tetragonal MgZnO2 (space group P-4m2) by r2SCAN => G_H 45.89 GPa, Young's modulus (Voigt–Reuss–Hill average) 123.8 GPa, E_mix (ref. ZnO and MgO, both F-43m) -10.90 meV atom⁻¹
orthorhombic TiSiO4 (space group Cmmm) by HSE06 => calculated energy gap 2.65 eV
trigonal Hg2Zn2S3Se(11-20) surface (space group P3m1), 6.1 Å film by PBE => surface energy σ 0.22 J/m2
rhombohedral PdCuSi2Ge2 (space group R3m), point defect Sb_Si (10-fold site), 1 in 8 by PET-MAD-S 1.6 (machine-learned potential) => ΔE_sub 0.34 eV
rhombohedral Pb2TeS (space group R-3m) by PBE => calculated largest spacing between adjacent energy levels near the Fermi level 0.284 eV, calculated energy gap between occupied and unoccupied states 0.284 eV
rhombohedral NaBiS2(11-20) surface (space group R-3m), 6.1 Å film by HSE06 => calculated energy gap 0.96 eV [measured: NaBiS2 (alloy, Fm-3m): band gap 1.4 eV (nanostructure, optical absorption)]
orthorhombic Ge2NBr (space group Pmn2_1), two-dimensional (2D) nanosheet, 1 layer by LDA => valence band maximum below the vacuum level 5.38 eV
triclinic Li2NiW2O8 (space group P-1), point defect Vac_W (q = 0), 26-atom cell by revPBE => total magnetization of the cell 4 Bohr magnetons, maximum local spin moment 0.933 Bohr magnetons
alpha-CaF2, point defect O_F, 1 in 16 by PBEsol (remark: doubtful: the cells may differ in a second way, such as a distortion that only some of them made, so their differences needn't come from the stated change) => ΔE_sub 4.68 eV
hexagonal LiC6 (space group P6/mmm), point defect Vac_C (q = 0), under -3% of biaxial strain in the (0001) plane, 42-atom cell by PBEsol => electronic density of states near the Fermi level (within about 0.4 eV) 0.151 states/eV per atom
rhombohedral Ag(0001) surface (space group R-3m), 21.8 Å film by PBE => work function Φ 4.44 eV [measured: Ag (phase not stated): work function 4.26 eV (relatively uncertain value, photoemission)]
rutile SnO2(100) surface, 7.2 Å film by r2SCAN => electron affinity (EA) 6.35 eV [measured: SnO2 (P42/mnm): electron affinity 4.8 eV]
triclinic K3Na3B2S6 (space group P-1), point defect Se_S (site 2 of 3), 1 in 12 by LDA => calculated largest spacing between adjacent energy levels near the Fermi level 2.367 eV, calculated energy gap between occupied and unoccupied states 2.367 eV
monoclinic Si6CSnGe4 (space group Cm) by GFN1-xTB (tight binding) => K_0 85 GPa
cubic Cs2GeCl6(111) surface (space group Fm-3m), 5.7 Å film by HSE06@PBE => calculated minimum direct energy gap 3.803 eV
monoclinic SnSiO4 (space group P2), vanadium incorporated on the Sn sublattice (site 2 of 2), 1 in 6 by PBE => calculated largest spacing between adjacent energy levels near the Fermi level 2.779 eV, calculated energy gap between occupied and unoccupied states 0.000 eV
trigonal Be2YTaSi2 (space group P-3m1) by PW91 => electronic density of states near the Fermi level (within about 0.4 eV) 0.217 states/eV per atom
cubic Ti2C, point defect O_i (q = 0), 24-atom cell by LDA => electronic density of states near the Fermi level (within about 0.4 eV) 0.522 states/eV per atom
SnSi5C4Ge2 (space group P3m1), neutral Si-on-Ge antisite (3-fold site), 36-atom cell, from the pure elements by PBE => energy of formation -0.30 eV
trigonal HfMoCN (space group P3m1), point defect Sn_Hf, 1 in 9 by r2SCAN (remark: doubtful: the average over energy may be far from the value at the Fermi level itself, and can even change the other way) => electronic density of states near the Fermi level (within about 0.4 eV) 0.355 states/eV per atom
CuAl, (110)-oriented film, about 10 Å thick, with Au for the outermost Al by PBE => calculated energy gap 0.00 eV
trigonal VGaSb(0001) surface (space group P3_112), 6.9 Å film by PBEsol (remark: doubtful) => surface energy σ 1.22 J/m2
monoclinic Hf6CN5 (space group C2/m) by r2SCAN => cell parameter a 13.97 Å, cell length b 3.209 Å, c 6.404 Å, density 13.70 g/cc, average nearest-neighbor distance 2.242 Å, lattice angle β of the conventional cell 103.3 °
LN-type ZnTiO3, point defect Al_Zn, 25% Al by HSE06 => calculated largest spacing between adjacent energy levels near the Fermi level 3.752 eV, calculated energy gap between occupied and unoccupied states 0.305 eV, total magnetization of the cell 1 Bohr magnetons, maximum local spin moment 0.574 Bohr magnetons [measured: undoped ZnTiO3 (R-3): band gap 3.1 eV]
MgO (space group P42/mnm), neutral O vacancy, 32-atom cell, Mg-rich by PBEsol => energy of formation 0.77 eV
B-type Y2O3 by PBEsol => calculated minimum direct energy gap 4.193 eV [measured: Y2O3 (Ia-3): band gap 5.6 eV (approximate value)]
orthorhombic Ag2GeS3(010) surface (space group Cmc2_1), 3.5 Å film by HSE06@PBE => calculated minimum direct energy gap 2.620 eV [measured: bulk Ag2GeS3 (Cmc21): smallest direct gap 2.13 eV (powder, UV-vis diffuse reflectance)]
Al3V3C4O4 (space group Pm) by HSEsol => maximum local spin moment 1.286 Bohr magnetons
GeSb2Te4, two-dimensional (2D) nanosheet by HSE06 (remark: doubtful) => valence band maximum below the vacuum level 4.74 eV
hexagonal ZnTe(11-20) surface (space group P6_3mc), 8.7 Å film by LDA (remark: doubtful: it includes the strain energy of another functional's geometry) => surface energy σ 0.44 J/m2 [measured: ZnTe (F-43m): surface energy 0.56 J/m² ((110) face, fracture energy, fracture experiments)]
monoclinic WMoTe4 (space group P2_1/m), point defect Vac_W (q = 0), 24-atom cell by PBE+D3(BJ) => mean radial displacement of the defect's first coordination shell (positive outward) -0.004 Å, largest displacement magnitude among host-lattice atoms 0.431 Å
C49 TiSi2 by LDA => formation enthalpy -0.64 eV atom⁻¹ [measured: TiSi2 (Fddd): formation enthalpy -170 kJ/mol (give or take 0.029, by high-temperature calorimetry)]